Q: What does MACE-MPA-0 (machine-learned potential) give for Si(Sb) in Ge2SbGaTe4Se (P3m1, no. 156) (1 out of 4) (remark: doubtful: it includes the strain energy of another functional's geometry)?
A: The substitution energy is 0.63 eV.

Q: What does PBE give for a film, in (10-10) orientation, of SnCu (ca. 11 Å thick, outermost tin exchanged for bismuth) (remark: doubtful)?
A: The density of states within about 0.2 eV of the Fermi level is 0.405 states/eV per atom.

Q: What does EAM (force field) give for Co3Al4 (Cm)?
A: The volume is 14.2 Å³/atom.

Task: estimate the MACE-MPA-0 (machine-learned potential) result for Ge7Si3 (R3m, no. 160).
Answer: formation energy 0.01 eV/atom

Q: What does PBE give for In substituting for Cd (next to 4 Te) in ZnCd3Se2Te2 (P3m1) (1 in 12)?
A: The calculated gap between filled and empty levels is 0.000 eV.

Task: estimate the PET-MAD-S 1.6 (machine-learned potential) result for Al3Ga3As4P2 (Cm, no. 8).
Answer: shear modulus (Hill average) 42.43 GPa, Young's modulus (Hill average) 105.9 GPa, highest zone-centre vibration of the computed cell 415.4 cm⁻¹ and energy of mixing from AlGaAs2 and AlGaP2 in the Cm structure 12.34 meV/atom

Q: What does PBEsol give for Ba2SrSc2S6 (I4mm, no. 107)?
A: The hole mass (harmonic mean over directions) is 0.592 m_e.

Task: estimate the PBEsol result for the (11-20) MgCdZn3S5 surface (R3m, no. 160) (5.8-Å-thick slab).
Answer: calculated smallest direct gap 2.476 eV

Q: What does r²SCAN+rVV10 give for EuB6 (Pm-3m)?
A: The magnetic moment is 0.98 μB/atom.
Experimentally, it has a saturation moment per atom of 1 μB (cubic hexaboride).

Task: estimate the PET-OMat-S (machine-learned potential) result for the (101) surface of CoSn2 (I4/mcm) (10.2 Å film).
Answer: surface energy 0.71 J/m2

Task: estimate the r2SCAN result for B20 PtAl (remark: doubtful).
Answer: density of states within about 0.4 eV of the Fermi level 0.163 states/eV per atom

Q: What does PBE give for Zn(Li) in LiH (R-3m, no. 166) (-2.4% (111) epitaxial strain, dopant fraction 1/16) (remark: doubtful: it includes the strain energy of another functional's geometry)?
A: The substitution energy is 2.68 eV.

Q: What does PBEsol give for a neutral Si vacancy in beta-Si3N4 (P63/m) (42-atom cell) (remark: doubtful: the moment doesn't fit the electron count, so bands are partly filled on this k-mesh)?
A: The calculated widest gap near the Fermi level is 3.620 eV and the calculated gap between filled and empty levels is 0.000 eV.
Experiment gives undoped Si3N4 (amorphous) a band gap of 5.0 eV (298 K).

Q: What does PBEsol give for the (11-20) Al5N2P2As surface (R3m, no. 160) (5.4-Å-thick slab)?
A: The ionization potential is 5.19 eV.

Task: estimate the LDA result for a sheet of WSeTe (P63mc) (1 layer) (remark: doubtful).
Answer: electron affinity 3.23 eV

Q: What does WC give for the (001) NiH surface (Fm-3m, no. 225) (5.6-Å-thick slab) (remark: doubtful: it includes the strain energy of another functional's geometry)?
A: The surface energy is 1.59 J/m2.

Task: estimate the LDA result for a 2D sheet of Sn3PbS2Se2 (remark: doubtful).
Answer: ionization potential 4.72 eV

Task: estimate the PBEsol result for S(P) in B6P (R-3m, no. 166) (1 out of 4) (remark: doubtful: the moment doesn't fit the electron count, so bands are partly filled on this k-mesh).
Answer: net spin moment of the cell 0.771 μB and largest spin moment on one atom 0.238 μB

Task: estimate the PW91 result for a film, in (001) orientation, of YNi (ca. 11 Å thick, outermost nickel exchanged for chromium).
Answer: density of states within about 0.2 eV of the Fermi level 0.889 states/eV per atom, spin polarisation near the Fermi level -11.84 % and largest spin moment on one atom 4.209 μB

Task: estimate the HSE06@PBE result for a 2D sheet of MgCd2Cl6 (P-31m, no. 162) (1 monolayer).
Answer: calculated smallest direct gap 5.604 eV

Task: estimate the PBEsol result for FeCoNi (I4mm, no. 107).
Answer: density of states within about 0.2 eV of the Fermi level 1.140 states/eV per atom, mean Fermi velocity 2.621 10⁵ m/s, spin polarisation near the Fermi level -65.26 % and largest spin moment on one atom 2.472 μB

Q: What does LDA give for a sheet of Pt3S2Se4 (C2/m) (1 layer)?
A: The electron affinity is 4.67 eV.

Task: estimate the r2SCAN result for Nb substituting for Mo (site 1 of 4) in TiMo7 (Cmmm) (3.57% Nb).
Answer: lattice constant a 6.318 Å, lattice constant b 8.898 Å, lattice constant c 4.472 Å, mean distance from the doped site to its 8 nearest neighbours 2.754 Å and change in volume per atom 0.453 %

Q: What does PBEsol give for a film, in (110) orientation, of RuIr (approx. thickness: 8 Å, orientation: {100} (parent cubic basis), substitution: Ge for outermost Ir)?
A: The work function is 4.58 eV.

Q: What does PET-OMat-S (machine-learned potential) give for the (001) ramsdellite MnO2 surface (7.0-Å-thick slab) (remark: not the ground state)?
A: The surface energy is 0.66 J/m2.

Q: What does RPBE give for the (100) surface of ε-Ag3Sn (Pmmn) (12.2 Å film)?
A: The density of states within about 0.2 eV of the Fermi level is 0.275 states/eV per atom.

Q: What does PBEsol give for Y2Sc4InGaN8 (Pm)?
A: The calculated band gap is 0.57 eV.

Task: estimate the r2SCAN result for Al(Zn) (site 2 of 2) in HgCdZn2S4 (P3m1, no. 156) (1 out of 8).
Answer: substitution energy 0.50 eV

Task: estimate the MACE-MPA-0 (machine-learned potential) result for the (100) surface of theta-Al2O3 (C2/m) (22.9 Å film).
Answer: surface energy 0.63 J/m2
Experimentally, Al2O3 (phase not stated) has a mean surface energy of 0.905 J/m² (polycrystal).

Q: What does SevenNet-l3i5 (machine-learned potential) give for the (001) surface plane of TiO2(B) (C2/m, no. 12) (12.5-Å-thick slab)?
A: The surface energy is 0.43 J/m2.
Measurements on TiO2 (rutile, P42/mnm) find a mean surface energy of 2.2 J/m² (calorimetry).

Q: What does MACE-MPA-0 (machine-learned potential) give for Cd5S4Te (R3m, no. 160)?
A: The elastic constant C44 is 11.97 GPa.

Q: What does r2SCAN give for CrAs (Pnma, no. 62)?
A: The density of states within about 0.4 eV of the Fermi level is 0.445 states/eV per atom, the spin polarisation near the Fermi level is 39.82 % and the largest spin moment on one atom is 2.824 μB.
Experimentally, it has an ordered moment of 1.7 μB (MnP type, for Cr).